DFT results

Mg3ZnO4 in P4/mmm; rigid-ion Morse (force field); shear modulus (Hill average) 103.5 GPa; Young's modulus (Hill average) 258.8 GPa; energy relative to the Cmmm structure 0.55 meV/atom
TaNbC in P-3m1; PET-OMat-S (machine-learned potential); shear modulus (Hill average) 97.51 GPa; Young's modulus (Hill average) 254.9 GPa; elastic constant C11 400.2 GPa; elastic constant C12 116.6 GPa; elastic constant C13 132.9 GPa; elastic constant C33 419.5 GPa
BN in P-6m2; GFN1-xTB (tight binding); shear modulus (Hill average) 78.56 GPa; Young's modulus (Hill average) 195.0 GPa; energy relative to the R3m structure 0.02 meV/atom; vs observed: BN (cubic (c-BN), F-43m): shear modulus = 405 GPa; BN (hexagonal, P63/mmc): Young's modulus = 85.91 GPa (ceramic, 296 K, hot-pressed, anisotropic, parallel direction)
V₃Nb₃CN₅ in Cm; PET-OMAD-S (machine-learned potential); shear modulus (Hill average) 170.9 GPa; Young's modulus (Hill average) 432.3 GPa; Poisson's ratio (Hill average) 0.265; longitudinal speed of sound in a polycrystal 8.453 km/s; transverse speed of sound in a polycrystal 4.781 km/s; elastic Debye temperature 747.3 K
4H hexagonal Ag, P63/mmc before relaxation; EAM (force field); shear modulus (Hill average) 29.79 GPa; Young's modulus (Hill average) 81.59 GPa; energy relative to the fcc structure 0.74 meV/atom; Poisson's ratio (Hill average) 0.369; longitudinal speed of sound in a polycrystal 3.712 km/s; transverse speed of sound in a polycrystal 1.689 km/s; vs observed: Ag (Fm-3m): shear modulus = 30.3 GPa (293 K, isotropic aggregate), Young's modulus = 78 GPa (approximate), longitudinal speed of sound = 3650 m/s (298 K), transverse speed of sound = 1.61 km/s (polycrystal, 295 K); Ag (fcc, Fm-3m): Poisson's ratio = 0.38
Cu₅Co₃ intermetallic in P6̄m2; EAM (force field); shear modulus (Hill average) 18.03 GPa; Young's modulus (Hill average) 51.73 GPa; elastic constant C11 159.1 GPa; elastic constant C12 150.3 GPa; elastic constant C13 72.46 GPa; elastic constant C33 282.1 GPa
gallium aluminum arsenide (GaAl₂As₃) in P3m1, keeping the GaAl₂P₃ lattice; GGA-PBEsol; shear modulus (Hill average) 40.01 GPa; Young's modulus (Hill average) 107.5 GPa; elastic constant C11 178.2 GPa; elastic constant C12 87.84 GPa; elastic constant C13 77.98 GPa
RuSi2 in Fm-3m, on the lattice of CoSi2; PET-OMat-S (machine-learned potential); shear modulus (Hill average) 21.01 GPa; Young's modulus (Hill average) 61.83 GPa; elastic constant C11 378.2 GPa; elastic constant C12 348.8 GPa; elastic constant C44 26.67 GPa
barium zirconium niobium oxide (Ba₂ZrNbO₆) in P4/mmm; SevenNet-0 (machine-learned potential); shear modulus (Hill average) 73.15 GPa; Young's modulus (Hill average) 188.7 GPa; elastic constant C11 243.6 GPa; elastic constant C12 117.7 GPa; elastic constant C13 87.34 GPa; elastic constant C33 272.8 GPa
ordered Cd₀.₇₅Zn₀.₂₅S₀.₇₅Se₀.₂₅ in Pm; Stillinger-Weber (force field); shear modulus (Hill average) 39.04 GPa; Young's modulus (Hill average) 97.46 GPa; Poisson's ratio (Hill average) 0.248; longitudinal speed of sound in a polycrystal 4.860 km/s; transverse speed of sound in a polycrystal 2.812 km/s; elastic Debye temperature 320.9 K
IrNiGeSi in Pm; SevenNet-0 (machine-learned potential) (remark: doubtful: it relaxed to a cell whose proportions differ from the given one's by over 8%); shear modulus (Hill average) 38.89 GPa; Young's modulus (Hill average) 108.5 GPa; Poisson's ratio (Hill average) 0.396; longitudinal speed of sound in a polycrystal 4.646 km/s; transverse speed of sound in a polycrystal 1.931 km/s; elastic Debye temperature 269.9 K
TaMo5N6 in C2/m; MACE-MPA-0 (machine-learned potential); shear modulus (Hill average) 191.8 GPa; Young's modulus (Hill average) 496.5 GPa
trigonal Te; LDA (remark: doubtful); shear modulus (Hill average) 26.34 GPa; Young's modulus (Hill average) 65.21 GPa; elastic constant C11 61.50 GPa; elastic constant C12 15.05 GPa; elastic constant C13 37.96 GPa; elastic constant C33 97.54 GPa; vs observed: shear modulus = 15.4 GPa, Young's modulus = 41 GPa, C11 = 33 GPa (single crystal), C12 = 9 GPa (single crystal, 293 K, ultrasonic), C13 = 24.9 GPa (single crystal), C33 = 72.2 GPa (single crystal, 295 K, sound velocity)
indium aluminum antimonide (InAl₂Sb₃) in P3m1; GGA-PBEsol; shear modulus (Hill average) 25.81 GPa; Young's modulus (Hill average) 66.03 GPa; elastic constant C11 88.84 GPa; elastic constant C12 32.68 GPa; elastic constant C13 27.76 GPa
ordered CuIn₀.₅Al₀.₅O₂ in P3̄m1; SevenNet-l3i5 (machine-learned potential); shear modulus (Hill average) 47.84 GPa; Young's modulus (Hill average) 129.5 GPa; elastic constant C11 188.2 GPa; elastic constant C12 93.66 GPa; elastic constant C13 102.5 GPa; elastic constant C33 448.3 GPa
ordered Ge₀.₁₂₅Si₀.₈₇₅ in Pm; PET-OMAD-S (machine-learned potential); shear modulus (Hill average) 48.04 GPa; Young's modulus (Hill average) 120.9 GPa; Poisson's ratio (Hill average) 0.258; Vickers hardness (empirical estimate) 7.254 GPa; longitudinal speed of sound in a polycrystal 7.319 km/s; transverse speed of sound in a polycrystal 4.179 km/s
B₂NP in P3m1; PET-OMAD-S (machine-learned potential); shear modulus (Hill average) 161.8 GPa; Young's modulus (Hill average) 387.4 GPa; elastic constant C11 378.6 GPa; elastic constant C12 83.35 GPa; elastic constant C13 108.9 GPa; elastic constant C33 618.4 GPa
hafnium zirconium nitride (Hf₂ZrN₂) in R3̄m; PET-OMAD-S (machine-learned potential); shear modulus (Hill average) 106.2 GPa; Young's modulus (Hill average) 269.3 GPa; elastic constant C11 350.1 GPa; elastic constant C12 96.86 GPa; elastic constant C13 127.2 GPa; elastic constant C33 339.3 GPa
Hf₂Ti₃B₂C₃ in Cm; PET-OMat-S (machine-learned potential); shear modulus (Hill average) 123.2 GPa; Young's modulus (Hill average) 309.2 GPa
InGaAlN3 in P3m1; GGA-PBE; shear modulus (Hill average) 80.97 GPa; Young's modulus (Hill average) 206.9 GPa; elastic constant C11 282.2 GPa; elastic constant C12 94.12 GPa; elastic constant C13 76.50 GPa
Ti₃Ir₃GeSi₂ in P6̄2m; MACE-MPA-0 (machine-learned potential); shear modulus (Hill average) 74.17 GPa; Young's modulus (Hill average) 197.2 GPa; elastic constant C11 276.3 GPa; elastic constant C12 131.6 GPa; elastic constant C13 164.4 GPa; elastic constant C33 264.4 GPa
cubic perovskite BaTiO₃, under 4 GPa pressure, Pm-3m starting geometry; LDA; shear modulus (Hill average) 137.4 GPa; Young's modulus (Hill average) 340.1 GPa; elastic constant C11 393.7 GPa; elastic constant C12 127.3 GPa; elastic constant C44 140.2 GPa; vs observed: BaTiO3 (cubic, Pm-3m) at ambient pressure: Young's modulus = 120 GPa (ceramic, above Tc), C11 = 214 GPa, C12 = 140 GPa, C44 = 119 GPa; BaTiO3 (tetragonal, P4mm) at ambient pressure: shear modulus = 67 GPa (293 K, polycrystal average from single-crystal data)
D019 Ti₃Ga in P6₃/mmc; GGA-PBEsol; shear modulus (Hill average) 56.25 GPa; Young's modulus (Hill average) 147.3 GPa; elastic constant C11 194.7 GPa; elastic constant C12 109.6 GPa; elastic constant C13 74.23 GPa; elastic constant C33 253.2 GPa
PtAu intermetallic in P4/mmm; EAM (force field) (remark: doubtful: it relaxed to a cell whose proportions differ from the given one's by over 8%); shear modulus (Hill average) 37.14 GPa; Young's modulus (Hill average) 105.4 GPa; elastic constant C11 252.9 GPa; elastic constant C12 175.1 GPa; elastic constant C13 211.8 GPa; elastic constant C33 267.5 GPa